First-principles data

[MACE-MPA-0 (machine-learned potential)] ordered AlAs0.25P0.75 (P-43m, cubic) (remark: without LO-TO splitting): highest zone-center phonon frequency = 402 cm⁻¹
[PBEsol+D3] KAuSeO6 (P312, trigonal), external pressure of 4 GPa: volume = 13.6 Å³ per atom
[PBE+D3(BJ)] WSTe (P63mc, hexagonal): shear modulus (Hill average) = 48.99 GPa, Young's modulus (Hill average) = 115.8 GPa, elastic constant C11 = 196.7 GPa, elastic constant C12 = 33.57 GPa, elastic constant C13 = 14.91 GPa
[DFT (PBEsol)] defect chalcopyrite CdGa2Se4: volume = 25.3 Å³ per atom [observed: volume = 25.28 Å³/atom (diffraction)]
[DFT (PBE)] Ru2Co3Ni5 (P-6m2, hexagonal), at the lattice parameters of Ru2Co3Cu5: density of states within about 0.2 eV of the Fermi level = 1.619 states/eV per atom, spin polarisation near the Fermi level = -53.29 %, largest spin moment on one atom = 1.588 μB
[revTPSS] NaCrO2 (C2/m, monoclinic), under biaxial strain of -4.5% in the (001) plane: net magnetic moment = 0.00 μB per atom
[GW (G0W0@PBE)] ScGe2SbTe5 (P3m1, trigonal), under biaxial strain of -2.4% in the (0001) plane: calculated smallest direct gap = 0.544 eV
[DFT (PBEsol)] Ni5Mg4Ga (P4/m, tetragonal): calculated band gap = 0.00 eV
[DFT (PBE)] 2H-SiC (P63mc, hexagonal), under biaxial strain of +1% in the (0001) plane (remark: without LO-TO splitting): highest zone-center phonon frequency = 807 cm⁻¹ [observed: unstrained SiC (3C (zinc blende), F-43m): highest zone-centre phonon = 797.5 cm⁻¹ (292 K, FTIR reflectance)]
[HSE06@PBE] MgSeO4 (Cmcm), -1.5% biaxial strain in the (001) plane: calculated band gap = 4.98 eV
[PET-MAD-S 1.6 (machine-learned potential)] InTlTe (Pnma), on the lattice of AgTlTe (remark: without LO-TO splitting): highest zone-center phonon frequency = 162 cm⁻¹
[MACE-MPA-0 (machine-learned potential)] Mo5B2Si (I4/mcm, tetragonal): volume = 12.6 Å³ per atom [observed: volume = 12.47 Å³/atom (diffraction)]
[HSE06@PBE] ordered MoSe0.5Te1.5 (P3m1, trigonal): calculated band gap = 1.00 eV
[DFT (PBEsol)] HfNF (F-43m, cubic): lattice constant a = 5.126 Å, density = 10.43 g/cm³, mean distance to the nearest neighbour = 2.220 Å, shortest distance from Hf to its first shell of neighbours = 2.220 Å, longest distance from Hf to its first shell of neighbours = 2.220 Å
[DFT (PBE)] Sc2Ag5Al (R-3m): lattice constant a = 4.701 Å, lattice constant c = 23.05 Å, density = 7.408 g/cm³, mean distance to the nearest neighbour = 2.835 Å, shortest distance from Sc to its first shell of neighbours = 2.840 Å, longest distance from Sc to its first shell of neighbours = 3.347 Å
[GW (G0W0@PBE)] rocksalt PbS: calculated smallest direct gap = 0.604 eV [observed: smallest direct gap = 0.41 eV (rocksalt, 300 K)]
[DFT (PBEsol)] ZrSi5C6 (P3m1, trigonal): mean electron effective mass = 0.32 electron masses
[DFT (PBE)] HfTa3C4 (Pm-3m): longitudinal speed of sound in a polycrystal = 6.604 km/s, transverse speed of sound in a polycrystal = 4.019 km/s, elastic Debye temperature = 585.4 K
[MEAM (force field)] Cu, external pressure of 7.5 GPa: volume = 11.3 Å³ per atom [observed: Cu (Fm-3m) at ambient pressure: volume = 11.58 Å³/atom (diffraction)]
[DFT (PBEsol)] CuAu-ordered Ga0.5Al0.5N (P-4m2, tetragonal): calculated band gap = 2.80 eV
[DFT (PBE)] SnFeGe (Ima2, orthorhombic), antiferromagnetic order between adjacent (110) planes: net magnetic moment = 0.00 μB per atom
[DFT (PBE)] ZnO, -1% axial strain in the [0001] direction (remark: doubtful): mean electronic relative permittivity = 5.495 [observed: unstrained ZnO (P63mc): electronic permittivity = 3.7 (optical frequencies)]
[PBEsol0] α-quartz GeO2: calculated band gap = 6.01 eV [observed: band gap = 6.6 eV (hexagonal, quartz type)]
[DFT (PBEsol)] tetragonal PbTiO3 (P4mm), +1% biaxial strain in the (001) plane: strain normal to the (001) plane = -2.418 %